- Ga4NbO8 in C2/m: HSE06 calculated minimum direct band gap 1.79 eV
- chalcopyrite magnesium silicon arsenide in I-42d: HSE06 calculated minimum direct band gap 1.81 eV, calculated fundamental gap including spin–orbit effects 1.76 eV [measured: optical gap 1.83 eV (at an unstated temperature), band gap 1.83 eV]
- Pb4Ti2Sb2O13 in P1: HSE06 calculated minimum direct band gap 3.20 eV
- Bi4GeTe7 in P-3m1: HSE06 calculated minimum direct band gap 0.95 eV [measured: band gap 0.22 eV (0 K)]